Calculated properties

| formula | space group | system | theory | V/N [Å3/atom] | experiment |
|---|---|---|---|---|---|
| Al1 O6 Sb1 Zn2 | R3 | - | PBEsol | 10.1 | - |
| In8C4S2TeSe | Imm2 | - | PET-OMAD-S (machine-learned potential) | 17.8 | - |
| Ba3 O1 S4 Si1 | R3m | - | r2SCAN | 28.1 | - |
| Pb5 S2 Se2 Te1 | C2/m | - | PET-MAD-S 1.6 (machine-learned potential) | 29.5 | - |
| In3GaAsSb3 | R3m | +1.6% biaxial strain in the (10-10) plane | PBEsol | 32.1 | - |
| La2 Mn1 O6 Zn1 | R-3 | - | optPBE-vdW | 12.2 | - |
| Al1 C3 Ti5 V1 | R3m | +0.5% [0001] uniaxial strain | PBEsol | 12.7 | - |
| YRh2P2 | P4/nmm | - | WC | 15.8 | - |
| Co1 Ga2 Sr1 Zn1 | P4/mmm | - | r2SCAN | 19.6 | - |
| C1 Ti1 Zr1 | R3m | - | r2SCAN | 15.5 | - |
| carbon dioxide | P4<sub>2</sub>/mnm | pressure: 1.5 GPa | rVV10 | 12.6 | CO2 (Pa-3) at ambient pressure: volume = 14.82 Å³/atom (150 K, diffraction) |
| Cu4 La2 P3 | I-4m2 | - | vdW-DF3-opt2 | 17.6 | - |
| Ag1 Ga1 Mg2 S3 Se1 | Cm | - | r2SCAN | 22.9 | - |
| As1 Nb9 O25 | P4/n | +1.5% [110] uniaxial strain | PET-MAD-S 1.6 (machine-learned potential) | 13.6 | - |
| Bi2 Nb1 Rb1 Se6 | C2/m | - | PBEsol | 29.7 | - |
| Mo1 Te6 V2 | C2/m | +1.5% [100] uniaxial strain | r2SCAN+D3(BJ) | 25.2 | - |